DFT results

formula & symmetry & method & average volume per atom [A^3/atom] & experiment \\
\hline
SrSi$_{2}$ (strontium disilicide) & R$\bar{3}$m, no. 166 & PET-MAD-S 1.6 (machine-learned potential) & 25 & SrSi2 (P4332): volume 23.26 Å³/atom (diffraction) \\
KNaY4Cu2S8 & Amm2 & r²SCAN+D3(BJ)-ATM & 22 & - \\